{"formula": "cadmium mercury telluride CdHg2Te3", "sg": "C2, #5", "case": "ε_[100] = -1.5%, uniaxial", "xc": "LDA", "remark": "doubtful: it relaxed to a cell whose proportions differ from the given one's by over 8%", "calculated band-gap energy [eV]": 0.23}
{"formula": "titanium aluminum oxide TiAlO3", "sg": "P6_3/mmc, #194", "xc": "PBE", "calculated band-gap energy [eV]": 0.00}
{"formula": "α-N4Si3", "sg": "P31c, #159", "case": "+2.4% biaxial strain parallel to (0001)", "xc": "PBE0@PBE", "calculated band-gap energy [eV]": 6.38, "expt.": "unstrained N4Si3 (P31c): optical gap = 5.6 eV (powder, diffuse reflectance edge)"}
{"formula": "ordered Ga0.5Al1.5Se3", "sg": "Cm, #8", "xc": "HSE06@PBE", "calculated band-gap energy [eV]": 1.66}
{"formula": "scandium yttrium aluminum oxide ScYAl2O6", "sg": "R32, #155", "xc": "RPBE", "calculated band-gap energy [eV]": 4.03}
{"formula": "Bi2GeSb2Te7", "sg": "P-3m1, #164", "case": "ε_[11-20] = -1.5%, uniaxial", "xc": "rev-vdW-DF2", "calculated band-gap energy [eV]": 0.23}
{"formula": "I4S2Sb4SeTe", "sg": "Pm, #6", "case": "[010]–[100] shear strain: +1.2%", "xc": "HSE06@PBE", "calculated band-gap energy [eV]": 1.65}
{"formula": "indium niobium oxide InNbO4", "sg": "Pban, #50", "xc": "HSE06@PBE", "calculated band-gap energy [eV]": 3.97}
{"formula": "MgSnZn2O4", "sg": "P3m1", "xc": "GW (G0W0@PBE)", "calculated band-gap energy [eV]": 0.77}
{"formula": "In4AlP2Sb3", "sg": "Imm2", "xc": "PBE0", "calculated band-gap energy [eV]": 1.19}
{"formula": "ordered MgS0.5Te0.5", "sg": "R3m, #160", "xc": "HSE06@PBE", "calculated band-gap energy [eV]": 2.18}
{"formula": "indium gallium aluminum phosphide InGa3AlP5", "sg": "R3m, #160", "case": "+1.5% biaxial strain parallel to (0001)", "xc": "HSE03", "calculated band-gap energy [eV]": 1.74}
{"formula": "InSbTe3", "sg": "C2/m, #12", "case": "same cell size and shape as BiSbTe3", "xc": "r2SCAN+D3(BJ)-ATM", "calculated band-gap energy [eV]": 0.00}
{"formula": "CSi3", "sg": "R3m, #160", "case": "+2.4% biaxial strain parallel to (0001)", "xc": "r²SCAN", "calculated band-gap energy [eV]": 0.00}
{"formula": "cubic NaTaO3", "sg": "Pm-3m", "case": "+3% uniaxial strain along [001], other dimensions held", "xc": "GW (G0W0@PBE)", "calculated band-gap energy [eV]": 3.27, "expt.": "unstrained NaTaO3 (orthorhombic, Pnma): band gap = 4.1 eV (direct)"}
{"formula": "scandium indium aluminum oxide ScInAl2O6", "sg": "P-3m1, #164", "xc": "HSE06", "calculated band-gap energy [eV]": 4.63}